Li3OBr antiperovskite: theory against experiment

Volume. Calculations give 11.57 Å³/atom with PET-OMAD-S+D3(BJ) (machine-learned potential), 12.2 Å³/atom with DFT-PBEsol, 12.77 Å³/atom with SevenNet-0 (machine-learned potential), 12.81 Å³/atom with MACE-MPA-0 (machine-learned potential), 12.2 Å³/atom with r2SCAN+rVV10, 12.29 Å³/atom with AFQMC on the volume (with the RPA's size correction), 12.13 Å³/atom with PBE+D3, 11.7 Å³/atom with DFT (LDA), 12.68 Å³/atom with DFT-PBE, 12.56 Å³/atom with WC, 12.35 Å³/atom with DFT-r2SCAN and 12.23 Å³/atom with r2SCAN+D4. Experiment gives 13.35 Å³/atom (diffraction).

Lattice constant a. Calculations give 3.936 Å with DFT-PBEsol and 3.953 Å with DFT-r2SCAN. In the lab it is 4.02 Å (antiperovskite) and 4.056 Å (diffraction).